tetragonal strontium titanate (P4mm, No. 99) was studied in PBE, where its volume per atom equals 12.3 Å^3/atom. Experiment gives SrTiO3 (Pm-3m) a volume of 11.85 Å³/atom (diffraction).
Within LDA, CuPt-ordered AsGa2Sb (ε_biax = -2.25% in the (0001) plane) is found to have a volume per atom of 24.2 Å^3/atom.
BaSrPb2O6 (Cmmm) was studied in SevenNet-0 (machine-learned potential), where its volume per atom equals 16.0 Å^3/atom.
Within r²SCAN+D3(BJ), bismuth-II is found to have a volume per atom of 32.8 Å^3/atom. In the lab, Bi (R-3m) shows a volume of 35.38 Å³/atom (diffraction).
Within GFN1-xTB (tight binding), Si7C6Ge (R3m) (at 3 GPa) is found to have a volume per atom of 12.7 Å^3/atom.
Within r2SCAN, rhombohedral C3W2Zr2 (R3m, No. 160) (ε_biax = +1% in the (0001) plane) is found to have a volume per atom of 12.8 Å^3/atom.
Within SevenNet-0 (machine-learned potential), zirconium carbosulfide MAX phase (P63/mmc, No. 194) is found to have a volume per atom of 15.6 Å^3/atom. Experiment gives it a volume of 15.12 Å³/atom (diffraction).
trigonal Se5Te3W4 (P3m1, No. 156) (-0.75% axial strain in the [1-100] direction) was studied in PBE+D3(BJ), where its volume per atom equals 21.3 Å^3/atom.
Within rVV10, trigonal Ge2InSbTe5 (P3m1, No. 156) (-1.6% axial strain in the [1-100] direction) is found to have a volume per atom of 31.4 Å^3/atom.
trigonal BiSbTe2 (P3m1, No. 156) (+1.2% axial strain in the [1-100] direction) was studied in MACE-MPA-0+D3(BJ) (machine-learned potential), where its volume per atom equals 33.3 Å^3/atom.
Within GFN1-xTB (tight binding), trigonal molybdenum sulfide selenide (P-3m1, No. 164) (ε_biax = +1.2% in the (0001) plane) (remark: doubtful: it relaxed to a cell whose proportions differ from the given one's by over 8%) is found to have a volume per atom of 19.5 Å^3/atom.
triclinic AlAs4Ga3 (P1, No. 1) (Cm atomic arrangement with 42% mixed pairs) was studied in PET-OMAD-S (machine-learned potential), where its volume per atom equals 22.8 Å^3/atom.
Within LDA, orthorhombic HfO8TiZr2 (C222, No. 21) (ε_biax = -2% in the (001) plane) is found to have a volume per atom of 12.9 Å^3/atom.
Within PBE, tetragonal sodium alanate (I41/a, No. 88) (ε_biax = -1.5% in the (001) plane) is found to have a volume per atom of 11.3 Å^3/atom. Experiment gives unstrained NaAlH4 (I41/a) a volume of 11.92 Å³/atom (diffraction).
orthorhombic HfSi2Ta2V (Amm2, No. 38) (P = 6 GPa) was studied in LDA, where its volume per atom equals 15.0 Å^3/atom.
Within MS2, hexagonal AlO6ScY2 (P-6m2, No. 187) (P = 9 GPa) is found to have a volume per atom of 12.1 Å^3/atom.
Within PBE, orthorhombic C2Hf2N3Ti3 (Imm2, No. 44) is found to have a volume per atom of 10.8 Å^3/atom.
orthorhombic GeSb2Se2Te2 (Imm2, No. 44) (P = 0.5 GPa) was studied in PBEsol, where its volume per atom equals 28.3 Å^3/atom.
tetragonal Al6CuPt2 (I4/mmm, No. 139) (ε_biax = -0.75% in the (001) plane) was studied in MACE-MPA-0 (machine-learned potential), where its volume per atom equals 16.9 Å^3/atom.
Within PET-MAD-S 1.6 (machine-learned potential), Ga4AsP3 (P-43m) (+2.4% uniaxial strain along [110]) is found to have a volume per atom of 21.1 Å^3/atom.
orthorhombic CN7Ti8 (Cmmm, No. 65) (ε_biax = +1% in the (001) plane) was studied in GFN1-xTB (tight binding), where its volume per atom equals 9.4 Å^3/atom.
Within r²SCAN+D4, zinc-blende CdSe (F-43m) is found to have a volume per atom of 28.6 Å^3/atom. When CdSe (P63mc) is measured, the volume is 28.05 Å³/atom (diffraction).
Within PBE, half-Heusler TiPtGe (F-43m) is found to have a volume per atom of 17.9 Å^3/atom.
3R-niobium disulfide (R3m, No. 160) was studied in PBE+D3(BJ), where its volume per atom equals 18.5 Å^3/atom.